Computed values

r2SCAN run on Sc2AlN3 (space group #194) finished: calculated smallest direct band-gap energy E_g,dir = 2.32 eV
HSE06 run on CuBS2 (space group #176) finished: calculated smallest direct band-gap energy E_g,dir = 3.04 eV [lab value: CuBS2 (I-42d): optical gap 3.61 eV (at an unstated temperature, by diffuse reflectance, on a powder)]
r²SCAN+U run on MnTiIrO6 (space group #102) finished: calculated smallest direct band-gap energy E_g,dir = 0.18 eV
HSE06 run on GaNbO4 (space group #12) finished: calculated smallest direct band-gap energy E_g,dir = 5.41 eV, calculated band gap with SOC = 5.12 eV
HSE06 run on NaLiC2O4·8H2O (space group #2) finished: calculated smallest direct band-gap energy E_g,dir = 5.48 eV
HSE06 run on Al2SiO5 (space group #55) finished: calculated smallest direct band-gap energy E_g,dir = 6.79 eV [lab value: Al2SiO5 (Pnma): band gap 9.1 eV (single crystal, XPS valence edge plus core-level electron energy loss onset)]
HSE06 run on Ho2(SO4)3 (space group #60) (remark: 4f levels left out) finished: calculated smallest direct band-gap energy E_g,dir = 7.89 eV
r²SCAN+U+rVV10 run on YBiCoO6 (space group #149) finished: calculated smallest direct band-gap energy E_g,dir = 1.43 eV
r2SCAN run on Cs2MoO3(O2) (space group #1) finished: calculated smallest direct band-gap energy E_g,dir = 3.29 eV
r²SCAN+U run on LiCu3Mn5O12 (space group #24) finished: calculated smallest direct band-gap energy E_g,dir = 0.58 eV
HSE06 run on Pb2NiSi2O7Br (space group #100) finished: calculated smallest direct band-gap energy E_g,dir = 1.85 eV, D_calc = 6.31 g/cm^3, energy above the convex hull of competing phases = 114 meV per atom
HSE06 run on CrPoI (space group P-3m1) finished: calculated smallest direct band-gap energy E_g,dir = 1.62 eV